Calculations on Mo3S7SeV (Cm) (at 4 GPa) with r²SCAN (remark: doubtful) yield a DOS near E_F (about ±0.4 eV) of 0.238 states/eV per atom. With Stillinger-Weber (force field), we obtain for cubic CdTe ((110)-plane biaxial strain: -0.5%) an average volume per atom of 34.2 A^3/atom. Experiment gives unstrained CdTe (F-43m) a volume of 34.01 Å³/atom (diffraction). With HSEsol, we obtain for BiCaCdF (P4/nmm) a calculated bandgap of 0.60 eV. With RPBE, we obtain for Al8Co2FePt (P4/mmm) (at 4 GPa) a DOS near E_F (about ±0.4 eV) of 0.579 states/eV per atom.